DFT results

6H-perovskite Ba$_3$FeIr$_2$O$_9$ by PBE+U -> cell length a 5.781 Å, unit-cell parameter c 14.32 Å
CrO$_3$ (Ama2, no. 40), -3.6% biaxial strain parallel to (001) by r2SCAN+rVV10 (remark: doubtful: the k-points may have missed a band edge, or a crossing of bands) -> electron effective mass m* 6.88 m0
ScInN2 (R-3m) by r2SCAN meta-GGA (remark: doubtful: it includes the strain energy of another functional's geometry) -> ΔE$_f$ -1.0 eV atom⁻¹
Mg$_3$Zn$_2$O$_5$ (R$\bar{3}$m, no. 166) by PBE+U -> computed minimum direct band gap 2.849 eV
Sc$_2$GaAlO$_6$ (R3, no. 146), -1.5% biaxial strain parallel to (0001) by DFT-LDA -> electron effective mass m* 2.24 m0
hexagonal FeTe (P63/mmc), +1% uniaxial strain along [0001], other dimensions held by r2SCAN meta-GGA -> average DOS within approximately ±0.2 eV of the Fermi level 0.844 states/eV per atom, average Fermi velocity 3.439 10⁵ m/s, spin polarization near the Fermi level -38.78 %, maximum local spin moment 2.263 μ_B; vs measured: unstrained FeTe (P4/nmm): ordered moment = 2 μB (for Fe, approximate, slightly off-stoichiometric)
Ga$_2$AlN$_3$ (P3m1, no. 156), +1% biaxial strain parallel to (0001) by DFT (PBE) -> hole effective mass (harmonic mean over directions) 0.429 m0, total energy per atom referenced to zero strain 2.852 meV atom⁻¹, average in-plane stress (tensile positive) 4.180 GPa
Ag$_2$CuSn (Pm, no. 6) by DFT (PBE) -> D$_{calc}$ 9.225 g/cm^3, average distance from each atom to its closest neighbor 2.818 Å, cell length a 5.125 Å, b-axis lattice constant 4.675 Å, unit-cell parameter c 5.982 Å, cell angle beta (conventional cell) 91.38 deg
Sn2FeNbO6 (P4/mmm) by DFT-LDA -> magnetic moment 0.3 μ_B/atom
HfZrS$_4$, isolated sheet, uniaxial ε = +2.4% along the shortest lattice translation by DFT-LDA -> VBM depth below vacuum 6.5 eV
K2Ba3Sr3 (R3m) by DFT (PBE) -> D$_{calc}$ 2.493 g/cm^3, average distance from each atom to its closest neighbor 4.306 Å, cell length a 7.079 Å, unit-cell parameter c 34.67 Å, avg. NN distance at the K site (8 neighbors) 4.335 Å
Pb3S2Se (Cmmm) by PET-OMAD-S (machine-learned potential) -> shear modulus (VRH average) 24.16 GPa, Young's modulus E in the Hill approximation 62.74 GPa, highest Gamma-point phonon wavenumber of the calculated cell 177.8 cm⁻¹, Hill-averaged Poisson ratio 0.298, polycrystalline longitudinal elastic wave velocity v$_l$ 3.253 km/s, speed of sound (shear waves, polycrystal) 1.744 km/s
Suzuki-type Na$_6$CdCl$_8$ by PET-MAD-S 1.6 (machine-learned potential) -> ΔE$_f$ -2.0 eV atom⁻¹
L21 Co$_2$FeAl, uniaxial strain ∥ [001]: +1% by WC -> average Fermi velocity 6.173 10⁵ m/s, maximum local spin moment 2.760 μ_B; vs measured: CoFe0.5Al0.5 (Pm-3m): ordered moment = 2.68 μB (film, 10 nm, for Fe, 300 K, XMCD sum rules)
MgCd$_2$PAs (P3m1, no. 156) by DFT (PBE) -> mean atomic volume 22 Å³/atom
CsRbIn$_2$BrCl$_5$ (Imm2, no. 44), lattice parameters set to CsRbAl$_2$BrCl$_5$ values by r2SCAN meta-GGA -> computed band gap 0.0 eV